K4NiPdTe4 (C2/m) was studied in DFT-PBEsol, where its V/N equals 31.1 A^3/atom.
ordered In₀.₆Al₀.₄As (#12) was studied in DFT-PBEsol, where its V/N equals 20.8 A^3/atom.
Within DFT-r2SCAN, Na₆TeSeH₂ (#225) is found to have a V/N of 19.7 A^3/atom.
Measurements on U3Si (I4/mcm) find a volume of 19.77 Å³/atom (diffraction). Within DFT-PBEsol, U3Si (I4/mcm) is found to have a V/N of 18.4 A^3/atom.
Cs₂ZrCl₄Br₂ (#12) was studied in DFT-r2SCAN, where its V/N equals 33.2 A^3/atom.
Experimentally, LiCrGe2O6 (P21/c) has a volume of 10.79 Å³/atom (295 K, diffraction). LiCrGe₂O₆ (#15) was studied in DFT-r2SCAN, where its V/N equals 11.1 A^3/atom.
intermetallic Pt₅Ni (#189) was studied in DFT-PBEsol, where its V/N equals 14.5 A^3/atom.
manganese platinum selenide (MnPt₂Se₆) (#12) was studied in r²SCAN+rVV10, where its V/N equals 22.4 A^3/atom.
In experiments on BaZrO3 (Pm-3m), the volume is 14.73 Å³/atom (diffraction). Within SevenNet-l3i5 (machine-learned potential), cubic BaZrO₃ is found to have a V/N of 15.4 A^3/atom.
Within MACE-MPA-0 (machine-learned potential), intermetallic BaCaPt (#129) is found to have a V/N of 32.0 A^3/atom.
Sc₄Ir₃RhPt₄Zn₄ (#215) was studied in DFT-PBEsol, where its V/N equals 14.9 A^3/atom.
Within PET-OMat-S (machine-learned potential), Ag4CuNi4 (C2/m) is found to have a V/N of 13.9 A^3/atom.
Within DFT-HSE06, Cd₃SSe₂ (#186) is found to have a V/N of 27.8 A^3/atom.
Within DFT-PBEsol, scandium manganese zinc nitride (Sc₆MnZnN₂) (#155) is found to have a V/N of 16.4 A^3/atom.
Within PET-OMat-S (machine-learned potential), intermetallic Co₃Cu (#123) is found to have a V/N of 11.1 A^3/atom.
As measured, Cr3Ir (Pm-3n) has a volume of 12.85 Å³/atom (diffraction). intermetallic Cr₃Ir (#71) was studied in DFT-r2SCAN, where its V/N equals 12.1 A^3/atom.
Ta2Ru5Rh (Amm2) was studied in DFT-HSE06, where its V/N equals 14.3 A^3/atom.
Within MACE-MPA-0 (machine-learned potential), ordered CdS₀.₂Te₀.₈ (#87) is found to have a V/N of 27.5 A^3/atom.
Within DFT-PBEsol, intermetallic Hf₂Co₂Au (#127) is found to have a V/N of 15.4 A^3/atom.
Within PET-OMat-S (machine-learned potential), intermetallic Ni₅PdFe₂ (#139) is found to have a V/N of 11.7 A^3/atom.
Li4OBr2 (Fmmm) was studied in DFT (LDA), where its V/N equals 13.9 A^3/atom.
Within DFT-PBEsol, ordered Rb₀.₂K₀.₈F (#12) is found to have a V/N of 19.4 A^3/atom.
intermetallic Mo₂CoRh₃Cu₂ (#21) was studied in DFT-r2SCAN, where its V/N equals 13.2 A^3/atom.
ordered In₀.₅Ga₀.₅P (#26) was studied in PET-MAD-S 1.6 (machine-learned potential), where its V/N equals 22.9 A^3/atom.